compound, symmetry, system, method, remark, result, lab value
Ti2Nb4Ni9, Cm, -, HSE12s, -, calculated energy band gap 0.00 eV, -
In9GaPb2, P4/mmm, under biaxial strain of +0.5% in the (010) plane, BEEF-vdW, -, D(E) averaged from about 0.4 eV below to about 0.4 eV above EF 0.503 states/eV per atom; total energy per atom referenced to zero strain 0.331 meV/atom; avg. in-plane stress (+ = tension) 0.327 GPa, -
Zn3STe2, P3m1, -, GLLB-SC, -, harmonic mean of the directional hole effective masses 0.286 m₀, -
Be3HgSe4, P-43m, -, SevenNet-0 (machine-learned potential), -, heat of formation -0.58 eV per atom, -
MgBePb2P4, I-4, -, DFT (LDA), doubtful: it includes the strain energy of another functional's geometry, heat of formation -0.03 eV per atom, -
BaAgBi, P63/mmc, -, DFT-PBEsol, -, a-axis length 4.920 Å; lattice parameter c 9.138 Å; crystal density 7.875 g/cm3; mean nearest-neighbour distance 3.109 Å, "a = 4.949, c = 9.132 Å (powder XRD)"
IrNi2Sn, P4/mmm, -, PET-OMat-S (machine-learned potential), -, cell volume per atom 14.0 Å3/atom, -
Er2CuO4, I4/mmm, -, rMS-RPBEl, -, D(E) averaged from about 0.2 eV below to about 0.2 eV above EF 0.113 states/eV per atom; spin polarisation of the electronic states near the Fermi level -8.48 %; largest local spin magnetic moment μ_spin 2.848 μB, -
Pb6S2SeTe3, C2/m, -, rMGGAC, -, photon energy at which the absorption coefficient reaches 10 μm⁻¹ 1.850 eV; optical reflectance for 589 nm light 47.60 %; refractive index at 589 nm 5.290; 589 nm extinction coefficient 0.906; refractive index at 193 nm 0.960; 193 nm extinction coefficient 1.634, -
RbYIn2I6, R3, -, vdW-DF-cx, -, harmonic mean of the directional hole effective masses 0.894 m₀, -
PbGeAs2O8, C2/m, -, LC-ωPBE, -, calculated smallest valence-to-conduction band gap at the same k-point 10.44 eV, -
Ba2MgP2, Cmc2_1, -, SCAN0, -, calculated smallest valence-to-conduction band gap at the same k-point 2.678 eV, -
LuCu2Al3, P6/mmm, -, DFT-PBEsol, -, cell volume per atom 15.8 Å3/atom, -
Hg8S3Se4Te, P4/mmm, -, MS2, -, calculated energy band gap 0.00 eV, -
Sr4Ru2CoNiSi4, P1, -, DFT-r2SCAN, -, crystal density 4.481 g/cm3; mean nearest-neighbour distance 2.602 Å; a-axis length 8.094 Å; b-axis lattice constant 8.095 Å; lattice parameter c 9.732 Å, -
InMoIr2, P4/mmm, -, DFT-r2SCAN, -, crystal density 15.69 g/cm3; mean nearest-neighbour distance 2.747 Å; a-axis length 2.870 Å; lattice parameter c 7.648 Å; avg. NN distance at the In site (12 neighbors) 2.873 Å, -
MnCo3Pt2Ni2, P-4m2, -, vdW-DF-cx, -, calculated energy band gap 0.00 eV, -
LaY3Ag2, P4/mmm, +2.4% uniaxial strain along [110], BEEF-vdW, -, D(E) averaged from about 0.2 eV below to about 0.2 eV above EF 1.275 states/eV per atom; total energy per atom referenced to zero strain 2.884 meV/atom; longitudinal stress in uniaxial tension (+) or compression (−) 1.361 GPa, -
Sc4Pt2PdNi, R-3m, at 8 GPa, mBEEF, -, D(E) averaged from about 0.2 eV below to about 0.2 eV above EF 0.579 states/eV per atom, -
Mn6Bi2P, P-62m, spins ferromagnetic, DFT-PBEsol, -, net spin moment 1.71 μB/atom, -
In4GaB2As7, Imm2, -, DFT-HSE06, -, calculated smallest valence-to-conduction band gap at the same k-point 0.510 eV, -
Au5Sn, R32, under biaxial strain of +3% in the (0001) plane, WC, -, calculated energy band gap 0.00 eV, "unstrained Au5Sn (R32): band gap = 0 eV (a metal, no gap)"
ZrSe, P-62m, -, DFT (LDA), -, D(E) averaged from about 0.2 eV below to about 0.2 eV above EF 0.370 states/eV per atom, -
In4P2BiSb, Pmm2, uniaxial strain ε = -0.5% along [100], MACE-MPA-0+D3(BJ) (machine-learned potential), -, cell volume per atom 30.9 Å3/atom, -